{"compound": "CdHgS2", "space_group": "P-4m2", "system": "-2.25% biaxial strain in the (001) plane", "method": "HSE06", "calculated band gap [eV]": 0.89}
{"compound": "CaMn2SbBi", "space_group": "P3m1", "method": "LDA", "remark": "doubtful", "density of states within about 0.2 eV of the Fermi level [states/eV per atom]": 0.506}
{"compound": "trigonal ordered Hg0.5Zn0.5S0.5Se0.5", "space_group": "P3m1, No. 156", "system": "-0.8% (0001) biaxial strain", "method": "HSE06", "calculated band gap [eV]": 0.80}
{"compound": "Sc3Si2N3O4", "space_group": "I-4m2", "system": "at 7.5 GPa", "method": "MACE-MPA-0 (machine-learned potential)", "volume [Å³ per atom]": 9.5}
{"compound": "hexagonal beryllium", "space_group": "P63/mmc, No. 194", "method": "PET-OMAD-S (machine-learned potential)", "volume [Å³ per atom]": 7.8, "lab value": "volume = 8.11 Å³/atom (diffraction)"}
{"compound": "VHfCN", "space_group": "P4/mmm", "method": "LDA (VWN)", "calculated band gap [eV]": 0.00}
{"compound": "rhombohedral ordered EuSe0.5Te0.5", "space_group": "R-3m, No. 166", "method": "PBEsol", "net magnetic moment [μB per atom]": 3.49}
{"compound": "3C-SiC", "space_group": "F-43m", "system": "+0.75% biaxial strain in the (110) plane", "method": "r²SCAN", "volume [Å³ per atom]": 10.5, "lab value": "unstrained SiC (F-43m): volume = 10.35 Å³/atom (diffraction)"}
{"compound": "hexagonal ordered Cd0.5Zn0.5Se", "space_group": "P63mc, No. 186", "system": "-3% (0001) biaxial strain", "method": "HSE06@PBE", "calculated band gap [eV]": 1.53, "lab value": "unstrained Cd0.5Zn0.5Se (alloy, F-43m): band gap = 2.1 eV (experimental value quoted from Adachi's 2009 compilation)"}
{"compound": "orthorhombic-I hafnium(IV) oxide", "space_group": "Pbca, No. 61", "method": "PBE", "remark": "doubtful: it includes the strain energy of another functional's geometry", "formation energy [eV per atom]": -3.44, "lab value": "HfO2 (phase not stated): formation enthalpy = -1118 kJ/mol"}
{"compound": "orthorhombic ordered PbZr0.5Ti0.5O3", "space_group": "Amm2, No. 38", "method": "PBEsol", "hole mass (harmonic mean over directions) [m_e]": 0.519}
{"compound": "ScAg2", "space_group": "I4/mmm", "method": "PBEsol", "density [g/cm³]": 8.009, "mean distance to the nearest neighbour [Å]": 2.878, "lattice constant a [Å]": 3.502, "lattice constant c [Å]": 8.812, "mean distance from the Ag site to its 14 nearest neighbours [Å]": 3.065, "lab value": "a = 3.519, c = 8.992 Å (MoSi2 type)"}